formula  space group  system  functional  remark  result  experiment
potassium bromide  Fm$\bar{3}$m, #225  on the lattice of KI  DFT (LDA)  -  isotropic Poisson ratio (VRH) 0.131; speed of sound (longitudinal, polycrystalline) 2.388 km s⁻¹; polycrystalline transverse sound velocity 1.556 km s⁻¹; θ$_{D}$ from elastic constants 149.5 K  unstrained KBr (Fm-3m): transverse speed of sound = 1.695 km/s (isotropic speed); unstrained KBr (NaCl structure, Fm-3m): longitudinal speed of sound = 3.032 km/s (polycrystal, derived from elastic constants and density, VRH average); unstrained KBr (rock salt, Fm-3m): Debye temperature = 177 K; unstrained KBr (rocksalt, Fm-3m): Poisson's ratio = 0.3
TiTa$_{8}$AlC$_{6}$  P$\bar{6}$m2, #187  -  MACE-MPA-0 (machine-learned potential)  -  isotropic shear modulus μ (Hill approximation) 114.4 GPa; Young's modulus (Voigt–Reuss–Hill average) 300.1 GPa; single-crystal elastic constant C11 464.9 GPa; single-crystal elastic constant C12 192.9 GPa; single-crystal elastic constant C13 171.7 GPa; single-crystal elastic constant C33 400.0 GPa  -
AuAg$_{2}$Sn  P3m1, #156  -  DFT-PBE  -  lowest optical phonon frequency at Γ (imaginary shown as negative) 31.80 cm⁻¹  -
Al6NP5  C222  -  DFT-PBE  -  E$_{form}$ -0.65 eV/atom  -
Hf$_{5}$TiN$_{6}$  C2/m, #12  -  MACE-MPA-0 (machine-learned potential)  -  isotropic shear modulus μ (Hill approximation) 133.8 GPa; Young's modulus (Voigt–Reuss–Hill average) 345.7 GPa; isotropic Poisson ratio (VRH) 0.292; speed of sound (longitudinal, polycrystalline) 6.045 km s⁻¹; polycrystalline transverse sound velocity 3.276 km s⁻¹; θ$_{D}$ from elastic constants 484.0 K  -
Co4SiGe3  R3  +2% biaxial strain in the (0001) plane  DFT-PBEsol  -  strain energy E$_{s}$ 10.53 meV/atom; ⟨σ$_{∥}$⟩ (tension positive) 7.064 GPa  -
Ta2TiMoS8  Pmm2  -0.5% biaxial strain in the (010) plane  r²SCAN+D3(BJ)  -  maximum first-shell bond length around tantalum 2.471 Å; out-of-plane strain normal to (010) 0.105 %  -
MnNi2Ge2  Cmcm  -3% biaxial strain in the (100) plane  DFT-PBE  doubtful  DOS near E$_{F}$ (about ±0.2 eV) 1.434 states/eV per atom; strain energy E$_{s}$ 13.81 meV/atom; ⟨σ$_{∥}$⟩ (tension positive) -5.602 GPa  -
HfNF  F$\bar{4}$3m, #216  -  DFT-PBE  -  conduction-band effective mass 1.18 mₑ  -
GeSi$_{4}$C$_{4}$Sn  Imm2, #44  +3% biaxial strain in the (001) plane  DFT-PBEsol  doubtful  strain energy E$_{s}$ 16.58 meV/atom  -
CoNiAl$_{2}$  Cmmm, #65  +1% biaxial strain in the (001) plane  WC  -  DOS near E$_{F}$ (about ±0.2 eV) 0.588 states/eV per atom  -
KScHg$_{2}$F$_{8}$  Cm, #8  -  PET-MAD-S 1.6 (machine-learned potential)  without LO-TO splitting  maximum zone-center phonon frequency (no LO-TO splitting) 587 cm⁻¹  -
ZrSi$_{3}$O$_{8}$  Pm, #6  -  DFT-PBE  -  theoretical lowest direct bandgap 4.020 eV  -
Nb$_{3}$WC$_{2}$  Cm, #8  +1% uniaxial strain along [001], other dimensions held  DFT-r2SCAN  -  DOS near E$_{F}$ (about ±0.2 eV) 0.392 states/eV per atom; strain energy E$_{s}$ 1.836 meV/atom; uniaxial tensile stress (negative in compression) 4.504 GPa  -
elpasolite dipotassium sodium aluminum hexafluoride  -  -2% biaxial strain in the (111) plane  DFT-PBEsol  -  lowest optical phonon frequency at Γ (imaginary shown as negative) 32.79 cm⁻¹; direction-averaged optical dielectric constant 2.040; orientationally averaged refractive index in the long-wavelength limit 1.428; birefringence (n$_{e}$ − n$_{o}$) 0.000  unstrained K2NaAlF6 (elpasolite, Fm-3m): refractive index = 1.376 (at 589 nm)
indium(II) selenide  -  two-dimensional (2D) nanosheet, -1.5% biaxial strain in its plane  TPSS  -  electron affinity (EA) 4.23 eV  -